{"compound": "fcc Co", "system": "ferromagnetic", "measured": "Co (P63/mmc): plasma energy = 3.97 eV (Drude fit by eye to infrared optical constants), product of resistivity and mean free path = 12.2 10⁻¹⁶ Ω m² (film, by Fuchs' model, Fuchs-Sondheimer fit of resistivity against thickness); Co (cubic close-packed (fcc), nanocrystalline, Fm-3m): ordered moment = 1.8 μB (film, 21.6 nm, for Co, 300 K, SQUID magnetometry)", "method": "PBE", "density of states within about 0.4 eV of the Fermi level [states/eV per atom]": 1.142, "spin polarisation near the Fermi level [%]": -69.26, "largest spin moment on one atom [μB]": 1.677, "Drude plasma energy (mean over directions) [eV]": 7.452, "resistivity times mean free path, ρλ (mean over directions) [10⁻¹⁶ Ω m²]": 4.572}
{"compound": "TaW₃GeSi₇", "space_group": "#8", "system": "under uniaxial strain of +4.5% in the [010] direction", "method": "r2SCAN", "remark": "doubtful: the average over energy may be far from the value at the Fermi level itself, and can even change the other way", "density of states within about 0.4 eV of the Fermi level [states/eV per atom]": 0.188}
{"compound": "Hf3NbO8", "space_group": "Amm2", "system": "-3% uniaxial strain along [010]", "method": "PBEsol", "remark": "doubtful: the average over energy may be far from the value at the Fermi level itself, and can even change the other way", "density of states within about 0.4 eV of the Fermi level [states/eV per atom]": 0.308}
{"compound": "LiPdGa₂", "space_group": "#123", "system": "P4/mmm ordering, 33% unlike pairs", "method": "LDA", "density of states within about 0.4 eV of the Fermi level [states/eV per atom]": 0.287}
{"compound": "In₃B₅N₈", "space_group": "#156", "method": "vdW-DF", "density of states within about 0.4 eV of the Fermi level [states/eV per atom]": 0.262}
{"compound": "NbWTa₂S₃Te₃Se₂", "space_group": "#156", "method": "LDA", "density of states within about 0.4 eV of the Fermi level [states/eV per atom]": 0.625}
{"compound": "Mo₂VReS₈", "space_group": "#25", "system": "under biaxial strain of +2.4% in the (010) plane", "method": "PBE+D3(BJ)", "density of states within about 0.4 eV of the Fermi level [states/eV per atom]": 0.397, "energy relative to the unstrained cell [meV/atom]": 12.83, "mean in-plane stress, positive in tension [GPa]": 5.207}
{"compound": "SrSiSb", "space_group": "#146", "method": "PBE", "density of states within about 0.4 eV of the Fermi level [states/eV per atom]": 0.429}
{"compound": "Ag₁₁CuSn₄", "space_group": "#25", "method": "PBE", "remark": "doubtful: the k-mesh, or the interpolation on it, may be too coarse", "density of states within about 0.4 eV of the Fermi level [states/eV per atom]": 0.256}
{"compound": "Nb₆Zn₇", "space_group": "#166", "method": "LDA", "density of states within about 0.4 eV of the Fermi level [states/eV per atom]": 0.640}
{"compound": "Ga₆SbBi₅", "space_group": "#8", "system": "under uniaxial strain of -1.5% in the [010] direction", "method": "PBEsol", "remark": "doubtful", "density of states within about 0.4 eV of the Fermi level [states/eV per atom]": 0.093, "energy relative to the unstrained cell [meV/atom]": 1.434}
{"compound": "Ag₂PdSn", "space_group": "#156", "system": "at 8 GPa", "method": "LDA (VWN)", "density of states within about 0.4 eV of the Fermi level [states/eV per atom]": 0.361}
{"compound": "Fe₇CoPdNi₅", "space_group": "#99", "method": "PBEsol", "remark": "doubtful", "density of states within about 0.4 eV of the Fermi level [states/eV per atom]": 0.912, "spin polarisation near the Fermi level [%]": -32.96}
{"compound": "CdCoO₂", "space_group": "#47", "method": "vdW-DF-C09", "density of states within about 0.4 eV of the Fermi level [states/eV per atom]": 0.868, "largest spin moment on one atom [μB]": 2.435}
{"compound": "MgCuSe2", "space_group": "P4mm", "method": "r2SCAN+rVV10", "density of states within about 0.4 eV of the Fermi level [states/eV per atom]": 0.329}
{"compound": "Ta₁₂Pt₂AgAl", "space_group": "#10", "system": "with the lattice vectors of Mo₁₂Pt₂AgAl", "method": "LAK", "density of states within about 0.4 eV of the Fermi level [states/eV per atom]": 0.768}